First-principles data

Ga3AlP4 (space group P-43m) by HSE06 => computed band gap 2.28 eV
Sm2Cu5Al5 (space group Pmmm) by r2SCAN (remark: 4f levels left out) => computed band gap 0.00 eV
Mg8Cd15SnS24 (space group P1), no spin by r²SCANh => computed band gap 1.76 eV
monoclinic Ca$_6$Si$_2$O (space group #14) by HSE06 => computed band gap 0.77 eV
BiIrSe (space group P213) by DD-r²SCANH with spin-orbit coupling => computed band gap 0.83 eV
rhombohedral Sr$_2$BiSbO$_6$ (space group #148) by HSE06 => computed band gap 3.34 eV
hexagonal ScZr$_2$N (space group #194) by r2SCAN => computed band gap 0.00 eV
orthorhombic Ba$_4$GaSbO$_8$ (space group #65) by HSE06 => computed band gap 4.34 eV
monoclinic Bi$_3$SbSe$_6$ (space group #8) by HSE06 => computed band gap 0.67 eV
monoclinic Rb$_2$Zn$_3$O$_4$ (space group #15) by HSE06 => computed band gap 3.14 eV
monoclinic silicon(IV) oxide (SiO$_2$) (space group #12) by r2SCAN => computed band gap 6.32 eV [measured: SiO2 (phase not stated): band gap = 9.0 eV (300 K)]
NbCo47Ga16 (space group Fmm2) by r2SCAN => computed band gap 0.00 eV
monoclinic Ag$_2$B$_2$SeS$_3$ (space group #5) by HSE06 => computed band gap 2.75 eV
trigonal Sc$_2$MoO$_6$ (space group #150) by HSE06 => computed band gap 3.68 eV
triclinic Sr$_3$MgGa$_8$(SeO$_3$)$_{16}$ (space group #1) by HSE06 => computed band gap 5.63 eV
Sr3GaP3 (space group Cmce) by HSE06 => computed band gap 1.38 eV
tetragonal CuGa$_3$As$_2$Te$_2$ (space group #115) by r2SCAN => computed band gap 0.34 eV
rhombohedral Cr$_8$WMo$_7$F$_{48}$ (space group #148) by r²SCAN+U => computed band gap 2.33 eV
Cd2TeI3 (space group P21/c) by r²SCAN+D4 => computed band gap 2.20 eV
cubic CaRh$_4$Bi$_{12}$ (space group #204) by r2SCAN => computed band gap 0.00 eV
monoclinic lead(II) selenate (PbSeO$_4$) (space group #14) by HSE06 => computed band gap 4.98 eV [measured: band gap = 4.3 eV (powder, diffuse reflectance)]
monoclinic AgCr(SO$_4$)$_2$ (space group #12) by HSE06 => computed band gap 4.24 eV
tetragonal Rb$_2$HgCl$_2$F$_2$ (space group #139) by HSE06 => computed band gap 3.59 eV
monoclinic Pb$_3$SiO$_5$ (space group #4) by DD-r²SCANH with spin-orbit coupling => computed band gap 3.68 eV
In3AlN4 (space group Cm) by HSE06 => computed band gap 1.41 eV
monoclinic LiCd$_2$InSe$_4$ (space group #8) by HSE06 => computed band gap 1.67 eV
monoclinic Tl$_2$Ca$_3$Br$_8$ (space group #12) by HSE06 => computed band gap 5.00 eV
orthorhombic Bi$_2$Ga$_4$O$_9$ (space group #18) by HSE06 => computed band gap 4.18 eV [measured: Bi2Ga4O9 (Pbam): band gap = 2.75 eV (powder)]
monoclinic Sr$_2$CoTeO$_6$ (space group #14) by HSE06 => computed band gap 3.14 eV
monoclinic IrSbSe$_4$ (space group #12) by HSE06 => computed band gap 0.98 eV
orthorhombic BiOS (space group #64) by G0W0 with spin-orbit coupling => computed band gap 0.62 eV
rhombohedral DyBiTe$_3$ (space group #160) by r²SCAN+rVV10 (remark: 4f levels left out) => computed band gap 1.28 eV